Computed values

cubic diamond (C), (111) face, 4.1 Å film, hydrogen-capped by HSE03 -> CBM depth below vacuum 0.89 eV
ordered GaTe₀.₅Se₀.₅ (R3m), 2D form, 3 layers by HSE06@PBE (remark: doubtful) -> CBM depth below vacuum 4.54 eV
ZnI₂O₆ (P3), 2D form, 2 layers by PBEsol+D3 (remark: doubtful) -> CBM depth below vacuum 2.33 eV
GaAlAsSb (P3m1), (112̄0) face, 8.3 Å film by LDA -> CBM depth below vacuum 4.22 eV
InGaNAs (P3m1), (11-20) surface, 3.7 Å film by PBEsol -> CBM depth below vacuum 3.74 eV
pyrite-type RuS₂ (Pa3̄), (001) face, 11.2 Å film by HSE06 -> CBM depth below vacuum 3.81 eV
SnGeSi₄ (P3m1), (112̄0) face, 8.1 Å film, hydrogen-capped by HSE06@PBE -> CBM depth below vacuum 3.21 eV
ordered ZnS₀.₅Se₀.₅ (P3m1), (112̄0) face, 7.9 Å film by HSE06+D3(BJ)-ATM -> CBM depth below vacuum 3.33 eV
alpha-SnSe, 2D form, 2 layers by WC -> CBM depth below vacuum 3.61 eV [experimental value: SnSe (orthorhombic (GeS-type, Pnma)): electron affinity = 4.03 eV ((100) face, photoemission plus optical absorption)]
ZnPS₃ (C2/m), 2D form, 1 layer by HSE06@PBE -> CBM depth below vacuum 3.34 eV
Bi4Sb2Te6S3, sheet by vdW-DF-C09 -> CBM depth below vacuum 4.61 eV
trigonal LiNbO₃, (112̄0) face, 5.1 Å film by PBEsol -> CBM depth below vacuum 2.80 eV [experimental value: LiNbO3 (R3c): electron affinity = 1.5 eV]
RbKBrI (P4/mmm), (110) surface, 7.1 Å film by PBE -> CBM depth below vacuum 1.74 eV
In₂O₃, film with its surfaces parallel to the (0001) planes, about 10 Å thick by PBEsol -> CBM depth below vacuum 5.18 eV
BiSbSTe2 (R3m), sheet, 1 layer by HSE06 (remark: doubtful) -> CBM depth below vacuum 3.87 eV
rutile GeO₂, (110) face, 9.4 Å film by PBE -> CBM depth below vacuum 6.06 eV
WSeTe (Imm2), 2D form, 2 layers by r2SCAN+rVV10 -> CBM depth below vacuum 3.77 eV
Sn3SeTe2 (P-3m1), (11-20) surface, 8.9 Å film by LDA -> CBM depth below vacuum 4.26 eV
α-LiGaO2 (R-3m), (11-20) surface, 7.2 Å film by PBE -> CBM depth below vacuum 3.19 eV
LaYO₃ (P3m1), (112̄0) face, 3.8 Å film by PBE -> CBM depth below vacuum 1.56 eV
ordered Sn₀.₅Ge₀.₅O₂ (P2₁/c), (010) face, 9.9 Å film by PBE0@PBE -> CBM depth below vacuum 6.12 eV
ilmenite-type MgGeO3 (R-3), (0001) surface, 9.3 Å film by HSE06@PBE -> CBM depth below vacuum 1.82 eV
3C-SiC (F-43m), (110) surface, 9.3 Å film, hydrogen-capped by PBEsol+D3(BJ) -> CBM depth below vacuum 3.16 eV
3R-MoSSe (R3m), 2D form, 4 layers by LDA (remark: doubtful) -> CBM depth below vacuum 5.92 eV